Computed values

When a two-dimensional crystal of GeO2Pb is calculated with r2SCAN, the ionization potential is 4.80 eV.

Experiment gives CSi (phase not stated) a formation enthalpy of -65.3 kJ/mol (298 K). We ran PBE on B1 CSi (remark: doubtful: it includes the strain energy of another functional's geometry) and found that its formation energy is 0.52 eV per atom.

When TaNb2C3 (R32) (+3% uniaxial strain along [0001]) is calculated with PBE, the calculated band gap is 0.00 eV.

When C2HfSi (P63mc, No. 186) is calculated with PET-OMAD-S (machine-learned potential), the elastic constant C44 is 28.70 GPa, the Poisson's ratio (Hill average) is 0.347, the longitudinal speed of sound in a polycrystal is 5.722 km/s, the transverse speed of sound in a polycrystal is 2.769 km/s and the elastic Debye temperature is 393.4 K.

As measured, unstrained ClCu (P63mc) has a volume of 21.25 Å³/atom (diffraction). We ran PET-OMat-S (machine-learned potential) on wurtzite ClCu (P63mc, No. 186) ((0001) in-plane biaxial strain of +1%) and found that its volume is 19.9 Å³ per atom.

When AlBiLaO6Sc (R3, No. 146) is calculated with AM05 (remark: doubtful: it includes the strain energy of another functional's geometry), the formation energy is -2.77 eV per atom.

We ran PBE on CdHgS2 (Pmm2, No. 25) (-3% (100) biaxial strain, out-of-plane dimension fixed) (remark: doubtful: the gap is so narrow that the bands may be inverted) and found that its mean electron effective mass is 0.04 electron masses.

When Fe4GeSi3 (R3, No. 146) is calculated with PET-OMat-S (machine-learned potential), the shear modulus (Hill average) is 122.7 GPa, the Young's modulus (Hill average) is 304.8 GPa, the elastic constant C11 is 363.3 GPa, the elastic constant C12 is 114.9 GPa, the elastic constant C13 is 108.5 GPa and the elastic constant C33 is 379.4 GPa.

We ran r2SCAN on Cd2La (P6/mmm, No. 191) and found that its density of states within about 0.2 eV of the Fermi level is 0.728 states/eV per atom and its mean Fermi velocity is 5.137 10⁵ m/s.

We ran PBE on CGe (Pm, No. 6) (uniaxial [100] strain of -1%) and found that its volume is 12.6 Å³ per atom.

We ran PBEsol on CdHgTe2 (P3m1, No. 156) and found that its elastic constant C44 is 11.27 GPa, its Poisson's ratio (Hill average) is 0.354, its longitudinal speed of sound in a polycrystal is 2.942 km/s, its transverse speed of sound in a polycrystal is 1.399 km/s and its elastic Debye temperature is 143.9 K.

In experiments on ITl (Pm-3m), the volume is 36.99 Å³/atom (diffraction). When CsCl-type ITl (Pm-3m, No. 221) is calculated with r2SCAN, the volume is 38.2 Å³ per atom.

We ran HSE06+D3(BJ) on stannite CuGaS4Zn2 (uniaxial [001] strain of +1%) and found that its calculated smallest direct gap is 2.678 eV.

We ran PET-OMat-S (machine-learned potential) on Ca2K3O6Sb (Fddd, No. 70) (+3.38% shear deformation between [001] and [010]) and found that its energy relative to the unstrained cell is 2.371 meV/atom and its shear stress is 1.443 GPa.

We ran revPBE+U on Cd3S4Zn (P-43m, No. 215) ((001) in-plane biaxial strain of +1%) and found that its mean electronic relative permittivity is 5.840.

When CdCoGaO4 (Pnma) is calculated with r2SCAN, the net magnetic moment is 0.00 μB per atom.

In the lab, unstrained VBO3 (R-3c) shows a saturation moment per atom of 0.362 μB (single crystal, static magnetisation). When calcite-type VBO3 (R-3c) (+0.5% biaxial strain in the (0001) plane) is calculated with revPBE, the net magnetic moment is 0.40 μB per atom.

When half-Heusler NiSbTb is calculated with PBEsol, the shear modulus (Hill average) is 57.46 GPa, the Young's modulus (Hill average) is 144.3 GPa, the elastic constant C11 is 201.0 GPa, the elastic constant C12 is 47.04 GPa, the elastic constant C44 is 47.17 GPa and the largest spin moment on one atom is 5.804 μB.

We ran PET-OMat-S (machine-learned potential) on GeSe2Sn (P4/mmm, No. 123) and found that its formation energy is -0.29 eV per atom.

When NbO6SnSr2 (P4/mmm, No. 123) is calculated with PBEsol, the density is 5.982 g/cm³, the mean distance to the nearest neighbour is 2.186 Å, the lattice constant a is 4.051 Å, the lattice constant c is 8.167 Å and the mean distance from the Sn site to its 6 nearest neighbours is 2.045 Å.

Measurements on unstrained Cu2O (Pn-3m) find a band gap of 2.2 eV (0 K). We ran HSEsol on cuprite Cu2O ((001) in-plane biaxial strain of +2.4%) and found that its calculated band gap is 1.88 eV.

In the lab, BaClF (P4/nmm) at ambient pressure shows a volume of 23.25 Å³/atom (diffraction). We ran PBE on matlockite-type BaClF (at 3 GPa) and found that its volume is 22.7 Å³ per atom.

We ran SevenNet-0+D3(BJ) (machine-learned potential) on La2O6SrZr (P21/c, No. 14) and found that its shear modulus (Hill average) is 45.14 GPa and its Young's modulus (Hill average) is 116.9 GPa.

We ran PBEsol on In2LaO6Sb (R32, No. 155) and found that its hole mass (harmonic mean over directions) is 1.532 m_e.